First-principles data

Experimentally, MnB2 (P6/mmm) has an ordered moment of 2.6 μB (for Mn, 77 K) and a saturation moment per atom of 0.19 μB (per Mn atom, corrected for Mn3B4 impurity). MnB2 (space group R-3m) was studied in r2SCAN meta-GGA, where its maximum local magnetic moment equals 2.10 μ_B, its magnetic polarization J equals 0.00 T, its magnitude of the spin polarization at the Fermi level equals 0.00 % and its min(E_non-FM) − E_FM equals -136 meV per magnetic atom.
GdRuO4 (space group Pca2_1) was studied in r2SCAN meta-GGA, where its maximum local magnetic moment equals 6.83 μ_B, its magnetic polarization J equals 0.00 T and its min(E_non-FM) − E_FM equals -80 meV per magnetic atom.
Nb3O2Br2F9 (space group P-1) was studied in rev-vdW-DF2, where its energy of exfoliation equals 9.7 meV Å⁻² and its electron affinity χ of a free-standing layer equals 6.88 eV.
YB3C3 (space group Pm-3n) was studied in HSE06 hybrid DFT, where its calculated VBM–CBM gap equals 1.03 eV.
Within r2SCAN meta-GGA, LaCo2Ir2B4 (110) (space group P-4) is found to have a surface energy γ of 1.88 J m⁻².
When La2NiMnO6 (P21/c) is measured, the optical gap is 1.42 eV (assuming direct allowed transitions, at an unstated temperature, from a Tauc plot of absorption, on a polycrystal). lanthanum nickel manganite (space group P-1) was studied in PBE0, where its calculated VBM–CBM gap equals 3.28 eV.
Within r2SCAN+rVV10, Y4Sb3As (space group Pm-3m) is found to have a bulk elastic modulus of 69 GPa.
Within r2SCAN+rVV10, NbPSe (space group R-3m) (remark: the magnetic order is undecided) is found to have a magnetic moment of 0.25 Bohr magnetons per atom.
Cs3Ca7Cl2F15 (space group Cmcm) (no spin) was studied in r2SCAN meta-GGA, where its calculated minimum direct energy gap equals 5.67 eV.
TiTaN3 (space group C2/m) was studied in r2SCAN meta-GGA, where its calculated VBM–CBM gap equals 0.80 eV.
Mn3AlN (space group Pm-3m) was studied in r2SCAN meta-GGA, where its maximum local magnetic moment equals 2.90 μ_B, its magnetic polarization J equals 0.00 T, its magnitude of the spin polarization at the Fermi level equals 0.00 % and its min(E_non-FM) − E_FM equals -69 meV per magnetic atom.
Within r2SCAN+rVV10, CoGaSn2Sb3 (space group P-1) is found to have a density of 6.54 g/cm³, a decomposition energy (negative if stable) of 152 meV/atom, a cohesive energy (E_coh) of 3.31 eV atom⁻¹ and a DOS(E_F) of 0.11 per eV per atom.
CuFe2O2F4 (space group P4_2/mnm) was studied in r2SCAN+U, where its rigidity modulus equals 52 GPa and its tensile modulus equals 139 GPa.
ScFe2Ge (10-12) (space group P6_3/mmc) was studied in GGA-PBEsol, where its surface energy γ equals 1.75 J m⁻².
Within HSE06 hybrid DFT, OsTe2Cl12 (space group P-1) is found to have a calculated VBM–CBM gap of 1.36 eV.
AlSiNSeF2 (space group C2) was studied in r2SCAN+rVV10, where its volume per atom equals 14.9 A^3/atom.